Simulation summary

Calculations on Ga₂Ca₃O₆ (I4/mmm) (+1% uniaxial strain along [100]) with DFT-r2SCAN yield a volume of 12.3 Å³ per atom. With DFT (LDA), we obtain for C₄H₅BrN₂O (P1̄) (at 1 GPa) a volume of 9.5 Å³ per atom. In the lab, C4H5BrN2O (P-1) at ambient pressure shows a volume of 11.53 Å³/atom (293 K, diffraction). With Stillinger-Weber (force field), we obtain for ordered Cd₀.₈Hg₀.₂S₀.₈Te₀.₂ (Cm) (+0.8% biaxial strain in the (001) plane) a volume of 26.7 Å³ per atom. With BEEF-vdW, we obtain for Fe2Co5Ni (I4/mmm) a volume of 11.2 Å³ per atom. With MACE-MPA-0 (machine-learned potential), we obtain for Zn₃Pt₄Ag (I4/mmm) a volume of 15.1 Å³ per atom. Calculations on ordered Ba₀.₅Sr₀.₅Ta₀.₅Nb₀.₅O₃ (F4̄3m) with MACE-MPA-0 (machine-learned potential) yield a volume of 13.9 Å³ per atom. Calculations on Pb₄GeS₅ (I4) (-2.4% biaxial strain in the (001) plane) with DFT-r2SCAN yield a volume of 24.7 Å³ per atom. Calculations on BiAgCa₂Te₄ (P2/m) with optPBE-vdW yield a volume of 32.2 Å³ per atom. Calculations on L21 AlCo₂Ti with DFT-r2SCAN yield a volume of 12.2 Å³ per atom. With DFT-PBEsol, we obtain for GaPd₂Mn (Fm3̄m) a volume of 14.2 Å³ per atom. With rev-vdW-DF2, we obtain for SnVTiTaS₈ (P2/m) a volume of 19.9 Å³ per atom. With PET-MAD-S 1.6 (machine-learned potential), we obtain for Zn₂Cd₄MgTe₇ (Imm2) a volume of 33.0 Å³ per atom. With MS0, we obtain for Hf₄CAs (I4₁md) a volume of 19.3 Å³ per atom. Calculations on Ge₂MnReO₆ (Fm3̄m) with DFT-r2SCAN (remark: doubtful) yield a volume of 11.6 Å³ per atom. Calculations on Ca₂BaNP (P4/mmm) (at 4.5 GPa) with DFT (LDA) yield a volume of 21.7 Å³ per atom. With DFT-r2SCAN, we obtain for Zr₃SiAs (Cmcm) a volume of 20.9 Å³ per atom.